K2Co(HPO3)2·2H2O [#12]
functional: r2SCAN meta-GGA
calculated bandgap energy: 1.88 eV

WSeS [#164]
functional: HSE06 hybrid DFT
calculated bandgap energy: 1.33 eV
expt.: WSeS (P3m1): optical gap = 1.89 eV (film, 1 layer, 4 K, reflectance contrast and photoluminescence)

CdHgBa2Te4 [#121]
functional: HSE06 hybrid DFT
calculated bandgap energy: 1.46 eV

Ge3Te2S4 [#43]
functional: HSEsol
calculated bandgap energy: 2.36 eV

CaSnO3 [R-3]
functional: DD-r²SCANH with spin-orbit coupling
calculated bandgap energy: 6.28 eV
expt.: band gap = 4.4 eV (powder, optical absorption)

OsIrO4 [#109]
functional: r2SCAN meta-GGA
calculated bandgap energy: 0.00 eV

MgYLaO4 [#129]
functional: r2SCAN meta-GGA
calculated bandgap energy: 3.25 eV

Li2BF5 [#141]
functional: DFT (PBE)
calculated bandgap energy: 7.62 eV

YOCl [Pmmn]
functional: HSE06+D3
calculated bandgap energy: 6.44 eV

CdBiO2I [#107]
functional: r2SCAN meta-GGA
calculated bandgap energy: 2.04 eV
expt.: CdBiO2I (alloy, I4/mmm): band gap = 2.52 eV (nanostructure, optical absorption edge)

RhAgSe2 [#166]
functional: r2SCAN meta-GGA
calculated bandgap energy: 0.00 eV

Mg3SnP2Te2 [P-4m2]
functional: HSE06 hybrid DFT
calculated bandgap energy: 1.54 eV

Mo2FeRbO8 [#164]
functional: HSE06 hybrid DFT
calculated bandgap energy: 3.89 eV

ZnMg2N2 [#164]
functional: r²SCANh
calculated bandgap energy: 1.98 eV

antifluorite K2Po
functional: DD-r²SCANH with spin-orbit coupling
calculated bandgap energy: 2.67 eV

CsTlSn2Te6 [P1]
functional: HSE06 hybrid DFT
calculated bandgap energy: 0.90 eV